Within LDA, LuYO3 (space group P2/m) is found to have a volume per atom of 12.5 Å3/atom.

Cd8SSe7 (space group P3m1) was studied in PBEsol, where its volume per atom equals 27.7 Å3/atom.

rock-salt germanium(II) sulfide (space group Fm-3m) was studied in PBEsol, where its volume per atom equals 18.9 Å3/atom. In experiments on GeS (Pnma), the volume is 20.48 Å³/atom (diffraction).

Within vdW-DF-cx, FeGaGe (space group F-43m) is found to have a volume per atom of 15.0 Å3/atom.

NiAu₃ (space group P4/mmm) was studied in EAM (force field), where its volume per atom equals 15.5 Å3/atom.

Within rVV10, AgAuBr₂Cl₂ (space group P-1) (-3% biaxial strain in the (001) plane) is found to have a volume per atom of 25.6 Å3/atom.

Nb₂MoPt (space group Fm-3m) was studied in LDA, where its volume per atom equals 16.0 Å3/atom.

Within rVV10, CdZn₂As₂ (space group R-3m) is found to have a volume per atom of 22.2 Å3/atom.

wurtzite-derived Zn₂PN₃ was studied in SOGGA, where its volume per atom equals 10.3 Å3/atom.

Within rVV10, InGa₃P₃As (space group R3m) (-1.5% biaxial strain in the (0001) plane) is found to have a volume per atom of 22.7 Å3/atom.

Within GFN1-xTB (tight binding), InGa₃P₃Sb (space group R3m) is found to have a volume per atom of 24.4 Å3/atom.

MoTaC2 (space group P3m1) was studied in HSE06, where its volume per atom equals 12.4 Å3/atom.